Computed values

At the DFT-PBE level, B1 scandium monoselenide shows a near-Fermi-level density of states (DOS, window half-width ≈ 0.2 eV) of 0.641 states/eV per atom, a mean carrier speed at the Fermi energy of 6.265 10⁵ m/s, an arithmetic mean of the Voigt and Reuss shear moduli of 38.81 GPa, a Young's modulus E in the Hill approximation of 100.6 GPa, an elastic stiffness constant C11 of 195.1 GPa and an elastic stiffness constant C12 of 25.65 GPa.

According to PBE+D3(BJ), TiMoS4 in P-6m2 (-1.5% biaxial strain in the (0001) plane) (remark: doubtful) has a near-Fermi-level density of states (DOS, window half-width ≈ 0.2 eV) of 0.179 states/eV per atom.

According to RPBE, NiCu2Al in F-43m has a near-Fermi-level density of states (DOS, window half-width ≈ 0.2 eV) of 0.422 states/eV per atom and a mean carrier speed at the Fermi energy of 7.866 10⁵ m/s.

At the DFT-PBE level, β-NaFeO2-type magnesium silicon nitride (+2% uniaxial strain along [100], other dimensions held) shows an average nearest-neighbor distance of 1.845 angstrom, a shortest N–neighbor distance in the first coordination shell of 1.750 angstrom and a first-shell N bond distance (max.) of 1.788 angstrom.

At the DFT-PBE level, BaCoSO in Cmcm (spins alternating (100) planes) shows a near-Fermi-level density of states (DOS, window half-width ≈ 0.4 eV) of 0.638 states/eV per atom and a maximum site-projected spin moment of 2.219 Bohr magnetons. Experiment gives BaCoSO (orthorhombic, BaZnSO type, Cmcm) an ordered moment of 2.75 μB (for Co, neutron powder diffraction).

At the DFT-PBEsol level, ScNbH₂ in Pmmm (+2.4% uniaxial strain along [100], other dimensions held) (remark: doubtful) shows a mean carrier speed at the Fermi energy of 3.090 10⁵ m/s.

According to LAK, AuAlSbCl in R3m (at 1.5 GPa) has a V/N of 24.8 A^3/atom.

At the DFT-r2SCAN level, ordered Mg₀.₂₅Cd₀.₅Hg₀.₂₅S in P1 (P1 order with 56% unlike pairs) (remark: doubtful: it includes the strain energy of another functional's geometry) shows an energy relative to the Cm ordering of -0.435 meV/atom.

According to LAK, ordered ZrW₀.₅Mo₀.₅N₂ in Cm (remark: doubtful: it includes the strain energy of another functional's geometry) has a ΔE_f of -0.86 eV per atom.

At the DFT-PBE level, PtPdTe₂Se₂ in Pm shows a ΔE_f of -0.34 eV per atom.

According to DFT-PBEsol, SZO in P4/mbm has an energy relative to the Pm-3m phase of -36.01 meV/atom.

At the DFT (LDA) level, In₂AlN₃ in P-3m1 (at 8 GPa) (remark: doubtful) shows a hole effective mass (harmonic mean over directions) of 0.661 mₑ.

At the DFT-PBE level, fluorite-type AuIn₂ shows a bulk modulus K of 53 GPa.

According to PBE+D3(BJ), demicheleite-(I) (bismuth sulfide iodide) (+3% uniaxial strain along [010]) has a V/N of 29.9 A^3/atom. Experimentally, unstrained BiSI (Pnma) has a volume of 29.62 Å³/atom (diffraction).

According to MACE-MPA-0 (machine-learned potential), Ba2PSbSe6 in Fm-3m (remark: without LO-TO splitting) has a highest optical phonon frequency at Γ of 181 1/cm.

At the PBE+D3(BJ) level, ordered SnS₁.₅Se₀.₅ in P3m1 (at 0.5 GPa) (remark: without LO-TO splitting) shows a highest optical phonon frequency at Γ of 336 1/cm.

At the DFT-PBE level, Rb₄Ni₆AuSn₂ in R-3m shows a ΔE_f of 0.22 eV per atom.

According to DFT-PBEsol, RePdAgIn in F-43m (on the lattice of MnPdAgIn) has an average nearest-neighbor distance of 2.770 angstrom and a mean Re-site bond distance (CN = 8) of 2.770 angstrom.

At the PET-OMat-S (machine-learned potential) level, AuAg₃ in P6₃/mmc shows an energy relative to the R-3m phase of -27.29 meV/atom.

At the DFT-r2SCAN level, half-Heusler YNiBi in F-43m shows an arithmetic mean of the Voigt and Reuss shear moduli of 54.14 GPa, a Young's modulus E in the Hill approximation of 134.5 GPa, an elastic stiffness constant C11 of 179.6 GPa, an elastic stiffness constant C12 of 40.86 GPa and an elastic stiffness constant C44 of 45.84 GPa.

According to SevenNet-0 (machine-learned potential), CuZnO₂ in P3m1 has a V/N of 12.1 A^3/atom.

According to DFT-PBEsol, ordered Sn₀.₇Si₀.₃ in Imm2 (+2% biaxial strain in the (001) plane) has a cell parameter a of 3.888 angstrom, a lattice constant b of 5.804 angstrom, a c of 21.57 angstrom, a calculated density of 6.245 g/cc, an average nearest-neighbor distance of 2.777 angstrom and a shortest Sn–neighbor distance in the first coordination shell of 2.713 angstrom.

According to PBE0, Ga2NbSbO8 in Cm (on the lattice of Al2NbSbO8) has a theoretical band-gap energy of 5.68 eV.

According to PET-OMAD-S (machine-learned potential), Au₂ZnSnSe₄ in I-42m has an energy relative to the I-4 ordering of 14.71 meV/atom.